{"compound": "Ti7Nb8C16Bi", "space_group": "P-1", "method": "DFT-PBEsol", "volumetric mass density [g/cm3]": 7.06, "decomposition energy (negative if stable) [meV atom⁻¹]": 216, "total DOS at the Fermi energy [per eV per atom]": 0.32}
{"compound": "tetragonal RbTlS4 (rubidium thallium sulfide)", "space_group": "P4/nbm", "system": "(001) face", "method": "r²SCAN+rVV10", "remark": "perhaps lowered by a distortion", "surface energy [J/m2]": 0.3}
{"compound": "Cs2SnSe3", "space_group": "C2/m", "method": "DD-r²SCANH with spin-orbit coupling", "theoretical bandgap energy [eV]": 3.7}
{"compound": "orthorhombic Na3AgO2 (sodium silver oxide)", "space_group": "Ibam", "method": "DFT-r2SCAN", "shear modulus of elasticity [GPa]": 31, "Young's modulus [GPa]": 80}
{"compound": "cubic Na3PS4 (sodium thiophosphate)", "space_group": "I-43m", "system": "nonmagnetic calculation", "method": "r²SCAN+rVV10", "volumetric mass density [g/cm3]": 2.29, "cohesive energy [eV atom⁻¹]": 3.46, "lab value": "Na3PS4 (cubic, I-43m): density 2.2 g/cm³ (approximate value)"}
{"compound": "Ag2CdSiTe3Se", "space_group": "Cm", "method": "HSE06+D3", "formation energy per atom [eV atom⁻¹]": -0.2}
{"compound": "tetragonal Na2BaHg2O4 (sodium barium mercury oxide)", "space_group": "P4/nbm", "method": "DFT-r2SCAN", "volumetric mass density [g/cm3]": 6.18, "decomposition energy (negative if stable) [meV atom⁻¹]": 198, "cohesive energy [eV atom⁻¹]": 3.09}
{"compound": "orthorhombic Mn7SbO8(AsO4)", "space_group": "Imma", "method": "r²SCAN+U", "shear modulus of elasticity [GPa]": 48, "Young's modulus [GPa]": 129}
{"compound": "cubic SrNb2O6 (strontium metaniobate)", "space_group": "Pm-3", "system": "(100) face", "method": "band alignment in G0W0 (on r²SCAN's bands)", "remark": "about 1.4 eV more on a face of like energy; the crystal distorts in a learned potential", "G0W0 ionization potential [eV]": 6.72, "one-shot GW electron affinity at the most stable facet [eV]": 3.74}
{"compound": "(11-20)-oriented hexagonal intermetallic Mg5Pd2 surface", "space_group": "P6_3/mmc", "method": "DFT-r2SCAN", "WF [eV]": 3.8}
{"compound": "wurtzite-stannite Ag2HgSnS4", "system": "neutral silver vacancy defect (VAg), Ag-rich growth conditions", "method": "r²SCAN+rVV10", "formation energy [eV]": 0.8}
{"compound": "orthorhombic CaNiSi3 (calcium nickel silicide)", "space_group": "Cmmm", "method": "DFT-r2SCAN", "shear modulus of elasticity [GPa]": 75, "Young's modulus [GPa]": 181}
{"compound": "monoclinic intermetallic In5Sn2Bi5", "space_group": "C2/m", "method": "r²SCAN+rVV10", "formation energy per atom [eV atom⁻¹]": 0.1}
{"compound": "(0001)-oriented rhombohedral La2NF surface", "space_group": "R-3m", "method": "RPBE", "RPBE-calculated oxygen adsorption energy ΔE_O* [eV]": -2.561}
{"compound": "(331)-oriented orthorhombic intermetallic Ho2Al3 surface", "space_group": "Fdd2", "method": "DFT-r2SCAN", "surface energy [J/m2]": 1.3}
{"compound": "tetragonal CdFeCl4 (cadmium iron chloride)", "space_group": "P-42c", "method": "r²SCAN+U+rVV10", "formation energy per atom [eV atom⁻¹]": -1.2}
{"compound": "rhombohedral Na3GdI3Br3", "space_group": "R3", "method": "r²SCAN+U ΔSCF, scaled to measurement", "predicted lowest Ce³⁺ 4f → 5d excitation energy [eV]": 3.31}
{"compound": "tetragonal Sc4ZrN4 (scandium zirconium nitride)", "space_group": "I4/m", "method": "DFT-HSE06", "theoretical bandgap energy [eV]": 0.0}
{"compound": "Zn2GaV3O11", "space_group": "P-1", "method": "DFT-r2SCAN", "formation energy per atom [eV atom⁻¹]": -2.3}
{"compound": "tetragonal BaTb2PdO5 (barium terbium palladium oxide)", "space_group": "P4/mbm", "system": "(201) face", "method": "DFT-r2SCAN", "surface energy [J/m2]": 1.5}
{"compound": "Tb2SeF4", "space_group": "R-3m", "method": "DFT-r2SCAN", "average volume per atom [Å³ per atom]": 14}
{"compound": "orthorhombic Cr3C2 (chrome carbide)", "space_group": "Cmcm", "system": "nonmagnetic calculation", "method": "DFT-r2SCAN", "bulk modulus B_0 [GPa]": 327, "lab value": "Cr3C2 (Pnma): bulk modulus 319 GPa (polycrystal, ultrasonic interferometry)"}
{"compound": "orthorhombic Pb27Sn8VTe36 (lead tin vanadium telluride)", "space_group": "Pmm2", "method": "r²SCAN+rVV10", "volumetric mass density [g/cm3]": 7.72, "cohesive energy [eV atom⁻¹]": 3.30}
{"compound": "rhombohedral Sb2Se3", "space_group": "R-3m", "method": "r²SCAN+rVV10", "average volume per atom [Å³ per atom]": 27, "lab value": "Sb2Se3 (Pnma): volume 26.92 Å³/atom (diffraction)"}
{"compound": "monoclinic AgTa2Te4 (silver tantalum telluride)", "space_group": "Pm", "system": "(001) face, slab: large", "method": "the study of adsorption in HSE06+D4 (starting from r²SCAN+rVV10's structures)", "ΔE_ads(CO) at the HSE06-D4 level [eV]": -0.58}
{"compound": "(110)-oriented Heusler Ni2TiSn surface", "method": "RPBE", "RPBE-calculated nitrogen adsorption energy ΔE_N* [eV]": -1.39}
{"compound": "monoclinic AgBi2S3Cl", "space_group": "P2_1/m", "method": "r²SCAN+rVV10", "volumetric mass density [g/cm3]": 6.74, "decomposition energy (negative if stable) [meV atom⁻¹]": -9, "cohesive energy [eV atom⁻¹]": 3.25}
{"compound": "hexagonal Pb3Mg2O8 (lead magnesium oxide)", "space_group": "P6_3mc", "method": "DFT-HSE06", "smallest vertical energy difference, up to 5 eV, between the electron band and the next band near the conduction band edge in HSE06 [eV]": 1.60}
{"compound": "monoclinic SrGa2O4 (strontium gallate)", "space_group": "P2_1", "method": "DFT-r2SCAN", "volumetric mass density [g/cm3]": 4.78, "decomposition energy (negative if stable) [meV atom⁻¹]": 7, "cohesive energy [eV atom⁻¹]": 5.14}
{"compound": "Ta6ReAu", "space_group": "Pm-3", "system": "(321) surface", "method": "r²SCAN+rVV10", "WF [eV]": 4.1}
{"compound": "(20-23)-oriented hexagonal intermetallic YHgIn surface", "space_group": "P6_3mc", "method": "DFT-r2SCAN", "surface energy [J/m2]": 1.1}
{"compound": "orthorhombic BaGa2Se4 (barium gallium selenide)", "space_group": "Fddd", "method": "r²SCAN+rVV10", "bulk modulus B_0 [GPa]": 36}